First-principles data

CdCl<sub>2</sub> (space group R-3m), biaxially strained by +1.5% in the (0001) plane
functional: DFT-LDA
remark: without LO-TO splitting
highest-frequency Γ mode without LO–TO splitting: 230 cm⁻¹

ThRu2 (space group Fd-3m), +1% biaxial strain in the (001) plane
functional: CHGNet 0.3.0 (machine-learned potential)
remark: without LO-TO splitting
highest-frequency Γ mode without LO–TO splitting: 48 cm⁻¹

InCuO (space group P-42m)
functional: MACE-MPA-0 (machine-learned potential)
remark: without LO-TO splitting
highest-frequency Γ mode without LO–TO splitting: 592 cm⁻¹

SnGeSTe (space group R3m)
functional: rev-vdW-DF2
remark: without LO-TO splitting
highest-frequency Γ mode without LO–TO splitting: 195 cm⁻¹

SiGe (space group R-3m), +2% uniaxial strain along [11-20], other dimensions held
functional: PET-OMat-S (machine-learned potential)
remark: without LO-TO splitting
highest-frequency Γ mode without LO–TO splitting: 453 cm⁻¹
experiment: Si0.5Ge0.5 (diamond-type random alloy, Fd-3m): highest zone-centre phonon = 490 cm⁻¹ (film, 300 K, Raman scattering)

CdAl<sub>3</sub> (space group P-6m2)
functional: DFT (PBEsol)
remark: without LO-TO splitting
highest-frequency Γ mode without LO–TO splitting: 306 cm⁻¹

rock-salt LaP
functional: DFT (PBE)
remark: without LO-TO splitting
highest-frequency Γ mode without LO–TO splitting: 157 cm⁻¹

GeSi5 (space group Imm2), +3% uniaxial strain along [001], other dimensions held
functional: DFT (PBEsol)
remark: without LO-TO splitting
highest-frequency Γ mode without LO–TO splitting: 483 cm⁻¹

Ti<sub>2</sub>Pt<sub>2</sub>GeSi (space group R3m)
functional: MACE-MPA-0 (machine-learned potential)
remark: without LO-TO splitting
highest-frequency Γ mode without LO–TO splitting: 292 cm⁻¹

KBaH<sub>3</sub> (space group Pm-3m)
functional: SevenNet-0 (machine-learned potential)
remark: without LO-TO splitting
highest-frequency Γ mode without LO–TO splitting: 1066 cm⁻¹

CdHgBr<sub>4</sub> (space group P-4m2), under biaxial strain of +1.5% in the (001) plane, other dimensions fixed
functional: PBE+D3(BJ)
remark: without LO-TO splitting
highest-frequency Γ mode without LO–TO splitting: 183 cm⁻¹

HfGe (space group Fm-3m)
functional: MACE-MPA-0 (machine-learned potential)
remark: without LO-TO splitting
highest-frequency Γ mode without LO–TO splitting: 162 cm⁻¹

rock-salt VC (space group Fm-3m), biaxially strained by -0.8% in the (001) plane
functional: DFT (PBEsol)
remark: without LO-TO splitting
highest-frequency Γ mode without LO–TO splitting: 594 cm⁻¹

TiZn<sub>2</sub> (space group Fd-3m)
functional: r2SCAN meta-GGA
remark: without LO-TO splitting
highest-frequency Γ mode without LO–TO splitting: 324 cm⁻¹

CdHgZn<sub>2</sub>Te<sub>4</sub> (space group I-4)
functional: PET-OMat-S (machine-learned potential)
remark: without LO-TO splitting
highest-frequency Γ mode without LO–TO splitting: 167 cm⁻¹

MgZn<sub>2</sub>O<sub>3</sub> (space group R3)
functional: DFT (PBEsol)
remark: without LO-TO splitting
highest-frequency Γ mode without LO–TO splitting: 553 cm⁻¹